DFT results

double perovskite Cs2NaYbCl6 by r2SCAN meta-GGA => volume 30.1 Å³/atom
NbPt2 intermetallic (Fd-3m, No. 227) by PET-OMat-S (machine-learned potential) => volume 16.8 Å³/atom; vs measured: NbPt2 (Immm): volume 15.60 Å³/atom (diffraction)
TiSe2 (R-3m) by r²SCAN+rVV10 => volume 22.8 Å³/atom; vs measured: TiSe2 (P-3m1): volume 21.60 Å³/atom (diffraction)
copper cadmium gallium sulfide CuCd2GaS4 (I-42m, No. 121), -1.5% uniaxial strain along [001] by r2SCAN meta-GGA => volume 21.8 Å³/atom
MgZrZn intermetallic (P4/nmm, No. 129) by PET-MAD-S 1.6 (machine-learned potential) (remark: doubtful: it relaxed to a cell whose proportions differ from the given one's by over 8%) => volume 19.7 Å³/atom
PdNiSn intermetallic (P4/nmm, No. 129) by r2SCAN meta-GGA => volume 16.0 Å³/atom
NaHg intermetallic (Pmma, No. 51), at 4 GPa, started as Pmma by DFT (PBEsol) => volume 21.2 Å³/atom; vs measured: NaHg (Cmcm) at ambient pressure: volume 25.26 Å³/atom (diffraction)
BaCuZn2 (Cmcm) by r2SCAN meta-GGA => volume 22.7 Å³/atom
NbAg2 intermetallic (P6/mmm, No. 191) by DFT-LDA => volume 16.2 Å³/atom
C3H12GaN (R3m, No. 160), at 4 GPa by DFT-LDA => volume 7.0 Å³/atom; vs measured: C3H12GaN (R3m) at ambient pressure: volume 9.78 Å³/atom (150 K, diffraction)
ordered Sc0.25In0.25Al0.5N (Cmmm, No. 65), at 1.5 GPa by MACE-MPA-0 (machine-learned potential) => volume 10.5 Å³/atom
Nb6AlPb intermetallic (Pm-3, No. 200) by r²SCAN+SOC => volume 18.3 Å³/atom
Cu2CoS3 (Pmmn), +1% uniaxial strain along [001] by DFT (PBEsol) => volume 17.5 Å³/atom
V3Cr3Ge2 (R32), -0.8% biaxial strain in the (0001) plane by PET-OMat-S (machine-learned potential) => volume 12.6 Å³/atom
Co2CuPtTi2Si6 (Pm, No. 6) by DFT (PBEsol) (remark: doubtful: the cell's symmetry or starting geometry may have kept it from a lower structure) => volume 14.6 Å³/atom
indium gallium aluminum arsenide In2Ga3AlAs6 (C222, No. 21), -1.5% biaxial strain in the (001) plane by PET-MAD-S 1.6 (machine-learned potential) => volume 24.2 Å³/atom
triclinic Mg2V2O7 by DFT (PBEsol) => volume 12.1 Å³/atom; vs measured: volume 12.13 Å³/atom (diffraction)
ordered Ge0.1875Si0.8125 (R3m, No. 160) by r2SCAN meta-GGA => volume 20.5 Å³/atom
pre-perovskite PbTiO3 by r2SCAN meta-GGA => volume 14.7 Å³/atom; vs measured: volume 14.65 Å³/atom (293 K, diffraction)
Ag2PdHg2Cl8 (C2/m) by rVV10 => volume 26.0 Å³/atom
Ru6In5Sn intermetallic (Cmmm, No. 65), -2% biaxial strain in the (001) plane by MACE-MPA-0 (machine-learned potential) => volume 16.6 Å³/atom
LaPdCuLi intermetallic (R3m, No. 160) by r2SCAN meta-GGA => volume 20.1 Å³/atom
barium titanium tin oxide Ba2TiSnO6 (P4/mmm, No. 123), -0.75% uniaxial strain along [001] by PET-OMat-S (machine-learned potential) => volume 13.9 Å³/atom
β-cristobalite SiO2 (I-42d, No. 122), -2.4% biaxial strain in the (100) plane by non-SCC DFTB (tight binding) => volume 13.4 Å³/atom; vs measured: unstrained SiO2 (P3221): volume 12.56 Å³/atom (298 K, diffraction)